1. ScCu2Zn (P4/mmm, #123): PBEsol formation enthalpy -0.2 eV/atom
2. CsSrCaO6Cl (R3, #146): LDA (remark: doubtful: it includes the strain energy of another functional's geometry) formation enthalpy -1.7 eV/atom
3. Mg2La3Sn (Cmmm): SCAN (remark: doubtful: it includes the strain energy of another functional's geometry) formation enthalpy -0.4 eV/atom
4. TiIrO4 (Pmmm, #47): optB88-vdW (remark: doubtful: it includes the strain energy of another functional's geometry) formation enthalpy -2.1 eV/atom
5. Ni7PtAl4 (Pm, #6): PBEsol formation enthalpy -0.6 eV/atom
6. NbCu2 (I4/mmm, #139): PBEsol formation enthalpy 0.1 eV/atom
7. Cu3Ga (Fm-3m): LAK formation enthalpy -0.1 eV/atom
8. HfMo2Si2C5 (P3m1, #156): PET-OMAD-S (machine-learned potential) formation enthalpy 0.1 eV/atom
9. KTlC2O6 (R-3, #148): RPA@r2SCAN formation enthalpy -1.4 eV/atom
10. Cu2TiSeTe2 (Cmc21, #36): BEEF-vdW formation enthalpy -0.4 eV/atom
11. UAg2Ge2 (I4/mmm, #139): SevenNet-0 (machine-learned potential) formation enthalpy 0.0 eV/atom
12. Cr2FePt9 (P4/mmm, #123): r2SCAN formation enthalpy -0.3 eV/atom
13. Ba3Sc2Cu2O5S2 (I4/mmm, #139): MACE-MPA-0 (machine-learned potential) formation enthalpy -2.4 eV/atom
14. SiSe2 (silicon(IV) selenide) (P-3m1, #164): r2SCAN+D3(BJ) formation enthalpy -0.4 eV/atom; vs observed: SiSe2 (Ibam): formation enthalpy -180 kJ/mol (298 K, thermochemical tables)
15. Ti4IrRh3As4 (P-43m, #215): vdW-DF-cx (remark: doubtful: it includes the strain energy of another functional's geometry) formation enthalpy -0.8 eV/atom
16. Co6VSi4 (P-6m2, #187): PET-OMat-S (machine-learned potential) formation enthalpy -0.4 eV/atom